With HSE06, we obtain for Hg₄BeSe₅ [I4̄] a net magnetization of 0.00 Bohr magnetons per atom.
With r²SCAN+rVV10, we obtain for Hf2Sb3Te [Cm] a surface energy for the energetically favored orientation and termination of 0.92 J m⁻².
Calculations on β-La (no spin) with r2SCAN yield an average volume per atom of 36.9 Å^3/atom. Experiment gives La (Fm-3m) a volume of 37.13 Å³/atom (diffraction).
With HSE06, we obtain for Mg₂MnWO₆ [P1̄] a calculated Eg^dir of 3.04 eV.
With r2SCAN, we obtain for a Fᵢ center in Ca₂PdIn₈ [P4/mmm] a binding energy (BE) of one additional F atom of 3.46 eV, a relaxation volume of one F interstitial of 16.8 Å³ and a ΔM_tot of the cell on adding one F atom of 0.00 μB.
Calculations on Sc₂NiSi₃ [Amm2] with r2SCAN yield a calculated density of 4.01 g/cm^3, an atomization energy per atom of 4.85 eV per atom and a density of states at the Fermi level of 0.782 per eV per atom.
With a search for surface states (r²SCAN), we obtain for GaAl₃As₄ [P4̄3m] a calculated energy depth to which empty surface states extend into the bandgap of 0.18 eV, a calculated energy by which filled surface states extend into the bandgap of 0.00 eV and a calculated total extent of surface states into the band gap of 0.18 eV.
Calculations on a (111)-oriented surface of α-SrCN₂ with r2SCAN yield an E_surf of 0.58 J m⁻².